| crystal | symmetry | case | method | remark | result | measured |
|---|---|---|---|---|---|---|
| Zn2PI | R3m | - | PBEsol | - | length of lattice vector a 4.029 angstrom; c-axis lattice parameter 21.40 angstrom | - |
| GaVS4(1 1 0) slab | Cmcm, no. 63 | 16.9 Å slab | PBEsol | - | nearest-neighbor distance averaged over all atoms 2.158 angstrom; distance between the top and bottom atomic planes of the slab 15.57 angstrom; closest atom–atom distance 2.041 angstrom | - |
| ordered Mg0.5Zn0.5SiO3 | R3, no. 146 | - | r²SCAN | doubtful | harmonic average of the effective mass of holes over crystal directions 2.133 m0 | - |
| IrPtCoAl3(1 1 0) slab | P4mm, no. 99 | 4.1 Å slab | PBE | - | work function 4.91 eV | - |
| Al2GaP2As | P3m1 | (11-20) surface, 7.8 Å film | PBEsol | - | surface energy σ 0.87 J m⁻² | - |
| magnesium germanium nitride (MgGeN2) | R3m, no. 160 | (11-20) surface, 9.6 Å slab | PBEsol | - | theoretical min. direct gap 0.746 eV | MgGeN2 (Pna21): band gap = 4.28 eV (film, optical transmittance) |
| BaPbSSe(11-20) slab | R3m, no. 160 | 9.0 Å slab | SevenNet-0 (machine-learned potential) | - | surface energy σ 0.34 J m⁻² | - |
| HfZrAl6 | I4mm | - | PBEsol | - | c33 213.7 GPa; c44 87.43 GPa | - |